Calculated properties

When Y2Co2CIn2 (space group C2/m, #12) is calculated with GGA-PBEsol, the ΔHf is -0.36 eV per atom.

We ran GGA-PBEsol on ScCrO4 (space group I41/amd, #141) (antiferromagnetic order between adjacent (001) planes) and found that its near-Fermi-level density of states (DOS, window half-width ≈ 0.4 eV) is 0.430 states/eV per atom, its largest local magnetic moment (spin contribution) is 0.770 μ_B and its energy relative to the FM-initialized state is 29.83 meV per Cr atom.

When Hg3ZnS4 (space group Amm2, #38) is calculated with PET-MAD-S 1.6 (machine-learned potential), the wavenumber of the lowest-lying optical phonon at the Brillouin zone centre (negative if imaginary) is 11.82 cm-1.

When AlH3 (space group R-3c) is calculated with GGA-PBEsol, the εs is 12.6.

When Fe2Mn (space group Cmcm) is calculated with GGA-PBEsol, the bulk modulus B is 318 GPa.

When C10H8N2S2 (space group P21/c, #14) is calculated with r2SCAN+D3(BJ), the V/N is 10.5 Å³ per atom. As measured, it has a volume of 10.94 Å³/atom (153 K, diffraction).

When NpFe2Si2 (space group I4/mmm, #139) (+3% equibiaxial strain in (001)) is calculated with MACE-MPA-0 (machine-learned potential), the strain energy is 16.45 meV atom⁻¹ and the average in-plane stress (tensile positive) is 5.948 GPa.

When Cr5NiS8 (space group P2/m, #10) is calculated with r²SCAN, the V/N is 16.8 Å³ per atom.

We ran GGA-PBEsol on MgSn4Te5 (space group I4/m) (remark: without LO-TO splitting) and found that its highest Γ-point phonon frequency is 173 cm-1.

When ScBi3V2O9 (space group C2/m, #12) is calculated with HISS, the largest local magnetic moment (spin contribution) is 1.141 μ_B.

We ran HSE06+D3 on C16H11BrO (space group P21/c, #14) (remark: doubtful: two programs disagree under rVV10) and found that its b is 8.174 angstrom.

When CsRbReO4 (space group I-4) is calculated with r²SCAN, the V/N is 29.2 Å³ per atom.

We ran SOGGA on CaYPd2Sn2 (space group P-3m1) and found that its V/N is 21.6 Å³ per atom.

When C14H12N2Se4 (space group P-1, #2) (under 2 GPa pressure) is calculated with DSH, the calculated bandgap is 1.60 eV.

We ran GGA-PBEsol on Pb3Sn2HgS6 (space group C2/m, #12) and found that its wavenumber of the lowest-lying optical phonon at the Brillouin zone centre (negative if imaginary) is 17.03 cm-1.

We ran r²SCAN on Mn2Ni4PtPd (space group Pmmm, #47) and found that its longest Pd bond length in the first coordination shell is 2.608 angstrom.